Simulation summary

r2SCAN+rVV10 gives LiTi2S4(3 1 1) (No. 12) a specific surface energy of 0.56 J m⁻².
r²SCAN predicts that berthierite (FeSb2S4) has a cell volume per atom of 22.4 Å3/atom. Measurements on it find a volume of 21.65 Å³/atom (diffraction).
HSE gives Mg2CdWO6 (No. 4) a calculated band gap of 4.40 eV.
GGA-PBEsol predicts that half-Heusler MgNiSb (No. 216) has a cell volume per atom of 18.1 Å3/atom.
r²SCAN gives C14 VBe2 (P63/mmc) a cell volume per atom of 9.7 Å3/atom.
r²SCAN gives Ho3Tm2S6 (No. 12) a cell volume per atom of 21.9 Å3/atom.
G0W0 with the Wannier-Mott model (from r2SCAN) predicts that arsenopyrite FeAsS (remark: with the binding by the Wannier-Mott model) has a G0W0-BSE energy of the first direct exciton of 0.96 eV.
HSEsol predicts that HgCdTe2 (R3m) has an ε∞ of 9.62, a lowest zone-centre optical mode frequency of 26 cm-1 and an ω_max(Γ) with LO–TO splitting of 160 cm-1.
r²SCAN gives Sc2V3O8(3 1 -1) (No. 12) an ionization potential of 4.41 eV.
GGA-PBEsol predicts that huntite-type SmAl3(BO3)4 has a f-electron excitation energy to the unoccupied bands in the Hubbard-I approximation of 7.8 eV.
r2SCAN+rVV10, with independent particles predicts that rhombohedral graphite (C) has a film extinction coefficient at 248 nm of 1.54 and a film n at 248 nm of 1.33.
r²SCAN gives calcium-ferrite-type CaCo2O4(3 0 2) (spin-restricted) a specific surface energy of 2.07 J m⁻².